{"compound": "orthorhombic Mn3B4", "space_group": "Immm", "experiment": "ordered moment = 2.92 μB (orthorhombic, for Mn, 4.2 K, Mn I site)", "method": "optB86b-vdW", "spin moment of Mn [μB]": 1.64}
{"compound": "half-Heusler NiHoSb", "experiment": "volume = 20.46 Å³/atom (diffraction)", "method": "PBE+U", "volume [Å³ per atom]": 21.4}
{"compound": "orthorhombic W2BiErO9", "space_group": "Pnma", "experiment": "volume = 13.79 Å³/atom (293 K, diffraction)", "method": "vdW-DF2", "volume [Å³ per atom]": 14.6}
{"compound": "orthorhombic barium nickel tetrafluoride", "space_group": "Cmc2_1", "experiment": "a = 4.159, b = 14.492, c = 5.808 Å (296 K, diffraction, on the paper's own axes)", "method": "RPBE", "lattice constant a [Å]": 4.255, "lattice constant b [Å]": 15.241, "lattice constant c [Å]": 5.971}
{"compound": "siderite (FeCO3)", "space_group": "R-3c", "experiment": "bulk modulus = 123.7 GPa (siderite, adiabatic)", "method": "HSEsol", "bulk modulus [GPa]": 131}
{"compound": "Cd12Ge17B8O58", "space_group": "P-4", "experiment": "volume = 11.02 Å³/atom (293 K, diffraction)", "method": "optB88-vdW", "volume [Å³ per atom]": 11.3}
{"compound": "monoclinic thallium gallium selenide", "method": "RPBE", "remark": "it relaxed far from the starting structure", "theoretical least direct gap [eV]": 1.76}
{"compound": "Sc2CdS4 thiospinel", "system": "geometry: r2SCAN", "experiment": "optical gap = 2.3 eV (spinel, optical absorption)", "method": "DD-RSH-CAM with spin-orbit coupling", "theoretical least direct gap [eV]": 2.44}
{"compound": "H-phase AlTi2C", "method": "HSEsol", "energy of formation [eV per atom]": -0.85}
{"compound": "ilmenite-type cobalt titanium trioxide", "experiment": "volume = 10.31 Å³/atom (diffraction)", "method": "RPBE", "volume [Å³ per atom]": 10.7}
{"compound": "rhombohedral cobaltous carbonate", "space_group": "R-3c", "method": "vdW-DF3-opt2", "remark": "in its own antiferromagnetic order", "net moment [μB per atom]": 0.00}
{"compound": "otavite (cadmium(II) carbonate)", "space_group": "R-3c", "experiment": "formation enthalpy = -750.6 kJ/mol, or -1.556 eV/atom (otavite, 298 K)", "method": "vdW-DF3-opt2", "energy of formation [eV per atom]": -1.47}
{"compound": "CaZn2", "space_group": "Imma", "method": "PBE0", "volume [Å³ per atom]": 21.6}
{"compound": "beta-palladium monohydride", "method": "vdW-DF-cx", "isotropic shear modulus [GPa]": 44.3, "isotropic Young's modulus [GPa]": 124, "isotropic Poisson's ratio": 0.395, "elastic constant C11 [GPa]": 232, "elastic constant C12 [GPa]": 180, "elastic constant C13 [GPa]": 180}
{"compound": "hexagonal Laves phase Al2Hf", "method": "DFT-PBE", "volume [Å³ per atom]": 17.3}
{"compound": "elpasolite caesium silver antimony chloride", "experiment": "volume = 30.32 Å³/atom (213 K, diffraction)", "method": "LAK", "volume [Å³ per atom]": 31.5}